Calculated properties

At the r²SCAN+rVV10 level, a (012)-oriented KSnCl3 surface [Pna21, #33] shows a surface energy γ of 0.2 J/m^2.

According to DFT-r2SCAN, Ti3TaSn2C3 [P21/m, #11] has a ΔE_f of -0.7 eV/atom.

At the DFT-r2SCAN level, LiRu16Zn2Al [C2/m, #12] shows a modulus of rigidity (G) of 147 GPa and an E-modulus of 367 GPa.

At the r²SCAN+rVV10 level, Zn2Ni(BF4)2F6 [R-3, #148] shows a ΔE_f of -2.6 eV/atom.

According to r²SCAN+rVV10, a (110)-oriented Cd5In6Al4S20 surface [I-4, #82] (remark: perhaps lowered by a distortion) has a surface energy γ of 0.8 J/m^2.

At the DFT-r2SCAN level, Ta6W20Cu [Im-3m, #229] (without spin polarization) shows a volume of 16 Å³/atom.

At the DFT-r2SCAN level, TbPtGa [Pnma, #62] shows a volume of 19 Å³/atom. Experimentally, it has a volume of 19.24 Å³/atom (diffraction).

According to derived from HSE06, and from the study of self-trapping (r²SCAN+rVV10, with the carrier's self-interaction removed), Na2MgCl4 [Pbam] has a theoretical band gap E_g less the depth of the STH state of 3.71 eV.

According to r²SCAN+U+rVV10, RbFe(SeO3)2 [R-3] has a volume of 15 Å³/atom.

According to DFT-HSE06, CaN7 [R-3m, #166] has a theoretical E_g of 0.0 eV.

At the r²SCAN+rVV10 level, Ba4Ge2Te3 [F-43m, #216] shows a density of 4.80 g/cc, an energy above the convex hull of competing phases of 300 meV/atom and a cohesive energy of 4.05 eV/atom.

At the DFT-HSE06 level, LiZnAsO4 [I-4, #82] shows a theoretical minimum direct energy gap of 5.48 eV and a theoretical fundamental gap including spin–orbit effects of 5.19 eV.

At the r²SCAN, against HSE06's band edges level, Na in an interstitial position in bismite (Bi2O3) shows a donor ionization energy of 0.67 eV, an energy separation between the deepest defect level and the nearest band edge of 0.67 eV and an E_A − E_V of 2.70 eV.

At the an estimate of Ce³⁺'s light (r²SCAN+U ΔSCF and a learned potential's force constants, scaled to measurement) level, YAl3S6 [P-31c] shows an estimated E_em (Ce³⁺, 5d→4f) of 2.80 eV.

At the DFT-r2SCAN level, titanite-type NaTiO(PO4) shows a ΔE_f of -2.8 eV/atom.

According to DFT-r2SCAN, LiHfGeTaO6 [R3m, #160] has a ΔE_f of -2.7 eV/atom.